Computed values

Ba$_{2}$ScNbO$_{6}$ [#25], biaxially strained by +2.4% in the (010) plane, cell otherwise fixed
functional: rev-vdW-DF2
m$_{h}$* (harmonic average over directions): 1.783 m_0

TaVO$_{5}$ [#6], at 3 GPa
functional: PBE
average volume per atom: 12.4 Å³ per atom
measured: TaVO5 (Pnma) at ambient pressure: volume = 16.19 Å³/atom (diffraction)

CuCrO$_{2}$ [#12]
functional: PBEsol
remark: doubtful
m$_{h}$* (harmonic average over directions): 2.614 m_0

VW$_{7}$N$_{8}$ [#156], under uniaxial strain of +1.5% in the [0001] direction, other dimensions fixed
functional: PBEsol
density of states within about 0.4 eV of the Fermi energy: 0.439 states/eV per atom
strain energy: 5.238 meV atom⁻¹
axial stress under uniaxial loading (tensile positive): 11.43 GPa

WMoS$_{4}$ [#187], -1.2% axial strain in the [11-20] direction
functional: PBE+D3(BJ)
strain energy: 1.949 meV atom⁻¹
axial stress under uniaxial loading (tensile positive): -2.897 GPa

Co6PdNi [Pm], -4.5% biaxial strain in the (001) plane
functional: EAM (force field)
average volume per atom: 11.0 Å³ per atom

TaCrN2 [Imm2]
functional: PET-OMat-S (machine-learned potential)
average volume per atom: 9.6 Å³ per atom

TaNb$_{3}$N$_{4}$ [#6]
functional: r2SCAN
density of states within about 0.2 eV of the Fermi energy: 0.271 states/eV per atom

TaWSe$_{3}$Te [#156]
functional: PBEsol
remark: doubtful: it includes the strain energy of another functional's geometry
formation energy: -0.55 eV/atom

La$_{2}$VMoN$_{4}$ [#187], biaxially strained by +3% in the (0001) plane, cell otherwise fixed
functional: PBEsol
mean NN distance: 2.254 Å
shortest N–X distance (X in the first shell): 2.157 Å
longest N–neighbour distance in the first coordination sphere: 2.612 Å

CrI$_{2}$ [#4], biaxial ε$_{∥}$ = +3%, (010) plane
functional: HSE06
net spin moment: 0.00 Bohr magnetons per atom

normal spinel MgGa$_{2}$O$_{4}$, biaxial ε$_{∥}$ = -2%, (001) plane
functional: PBE
electron effective mass m*: 0.28 m_0

TlBi2 [P6/mmm]
functional: PBE
cell parameter a: 5.739 Å
c-axis length: 3.439 Å
crystallographic density D$_{x}$: 10.53 g cm⁻³
mean NN distance: 3.355 Å
measured: a = 5.68, c = 3.37 Å (hexagonal AlB2-type, powder XRD)

PdInAl [F-43m]
functional: PBE
wavenumber of the lowest-lying optical phonon at the Brillouin zone centre (negative if imaginary): 163.7 cm^-1

TiMoC [#156], +0.5% axial strain in the [0001] direction
functional: MACE-MPA-0 (machine-learned potential)
average volume per atom: 12.3 Å³ per atom

PbSi$_{3}$C$_{4}$ [#25]
functional: GFN1-xTB (tight binding)
m$_{h}$* (harmonic average over directions): 1.342 m_0
arithmetic mean of the Voigt and Reuss shear moduli: 112.9 GPa
Young's modulus (Voigt–Reuss–Hill average): 279.7 GPa
Poisson's ratio ν$_{H}$ in the Hill approximation: 0.239
polycrystalline longitudinal elastic wave velocity v$_{l}$: 7.621 km s⁻¹